First-principles data

Q: What does PBEsol give for monoclinic PbZn3Se2Te2 (Cm) ((010) biaxial strain, ε = -2.4%)?
A: The first-shell Se bond distance (max.) is 2.459 Å and the strain component in the direction normal to (010) is 2.205 %.

Task: estimate the PBE result for Hf2CN (C2/m) (on the lattice of Nb2CN).
Answer: density of states N(E) averaged over approximately EF ± 0.2 eV 0.212 states/eV per atom

Task: estimate the SCAN result for Fe3NiN (Pm-3m) (at 3 GPa).
Answer: DOS at the Fermi level 0.683 states/eV per atom, spin polarisation near the Fermi level -71.71 % and largest single-site spin moment (m_max) 2.619 μ_B

Task: estimate the PET-MAD-S 1.6+D3(BJ) (machine-learned potential) result for wolframite-type scandium tantalate (P2/c) ((001) biaxial strain, ε = -3%).
Answer: min. optical phonon freq. at Γ (imag. as negative) 114.2 cm-1

Q: What does SevenNet-l3i5 (machine-learned potential) give for rhombohedral Zn2SnGeO6 (R3)?
A: The B0 is 179 GPa.

Q: What does r²SCAN give for rhombohedral GdAu3Al7 (R-3c)?
A: The density of states N(E) averaged over approximately EF ± 0.4 eV is 0.179 states/eV per atom, the spin polarisation near the Fermi level is -6.74 % and the largest single-site spin moment (m_max) is 7.115 μ_B.

Task: estimate the SevenNet-l3i5 (machine-learned potential) result for tetragonal Pb3Ti2O7 (I4/mmm).
Answer: E_form -2.06 eV atom⁻¹

Q: What does LDA give for rock-salt boron nitride?
A: The atomic volume is 5.2 Å^3/atom.
When BN (F-43m) is measured, the volume is 5.91 Å³/atom (diffraction).

Q: What does r²SCAN give for GaSb (Cmcm) (at 2 GPa)?
A: The density of states N(E) averaged over approximately EF ± 0.2 eV is 0.368 states/eV per atom, the mean magnitude of the group velocity on the Fermi surface is 9.586 10⁵ m/s and the enthalpy relative to the R-3m phase is -278.5 meV atom⁻¹.

Q: What does PBE give for CuCoO2 (P4/mmm) (remark: not the ground state)?
A: The atomic volume is 9.7 Å^3/atom.
In experiments on CuCoO2 (R-3m), the volume is 10.05 Å³/atom (diffraction).

Task: estimate the vdW-DF-cx result for trigonal Ru2Pt (P-3m1).
Answer: calculated band gap 0.00 eV

Task: estimate the PBE result for monoclinic Co5PdNi (Cm) ((001) biaxial strain, ε = -1%).
Answer: a-axis lattice constant 8.343 Å, lattice parameter b 2.528 Å, unit cell dimension c 7.662 Å, density ρ 9.494 g/cm³, average nearest-neighbor distance 2.472 Å and smallest first-neighbour distance of palladium 2.528 Å

Q: What does PBE give for RuCo (Pm-3m)?
A: The magnetic moment is 0.84 μ_B/atom.

Task: estimate the mBJ result for monoclinic K6Si2O7 (P21/c) (uniaxial strain ∥ [010]: +1.6%).
Answer: calculated band gap 6.76 eV

Q: What does r²SCAN give for Ti4CN3 (Cmmm)?
A: The E_form is -1.77 eV atom⁻¹.

Task: estimate the MACE-MPA-0 (machine-learned potential) result for CeTi2Ga2Sb (P4mm).
Answer: elastic modulus C11 88.23 GPa, elastic modulus C12 59.00 GPa, elastic modulus C13 48.03 GPa, elastic modulus C33 48.92 GPa and elastic modulus C44 -38.03 GPa

Task: estimate the MACE-MPA-0+D3(BJ) (machine-learned potential) result for rhombohedral LuGaAl2O6 (R3).
Answer: min. optical phonon freq. at Γ (imag. as negative) 158.5 cm-1

Q: What does MACE-MPA-0 (machine-learned potential) give for trigonal ordered Nb0.5Ta0.5N (P-3m1)?
A: The elastic modulus C44 is 143.9 GPa, the Poisson's ratio (Voigt–Reuss–Hill average) is 0.315, the longitudinal sound speed in the polycrystalline material is 7.319 km s⁻¹, the polycrystalline transverse sound velocity is 3.802 km s⁻¹ and the θD from elastic constants is 571.2 K.

Q: What does PET-OMat-S (machine-learned potential) give for SrMg2Bi2 (P-3m1)?
A: The G_VRH is 20.27 GPa, the Young's modulus E in the Hill approximation is 50.03 GPa, the elastic modulus C11 is 58.91 GPa, the elastic modulus C12 is 18.40 GPa, the elastic modulus C13 is 18.06 GPa and the elastic modulus C33 is 55.55 GPa.

Task: estimate the PET-OMat-S (machine-learned potential) result for monoclinic BaPI (Cc) ((010) biaxial strain, ε = +1.6%).
Answer: atomic volume 37.7 Å^3/atom

Q: What does PET-OMat-S (machine-learned potential) give for tetragonal LaHfN2 (P4/mmm)?
A: The E_form is -1.28 eV atom⁻¹.

Q: What does PBE+D3(BJ) give for SnZnO2 (P4mm)?
A: The elastic modulus C44 is -5.14 GPa.

Task: estimate the PBEsol result for tetragonal TiCoCu2 (P4mm) (at a pressure of 4.5 GPa).
Answer: ΔV/V0 -2.416 %

Task: estimate the rev-vdW-DF2 result for PbBr2 (Pnma) (+2% uniaxial strain along [100]).
Answer: atomic volume 36.8 Å^3/atom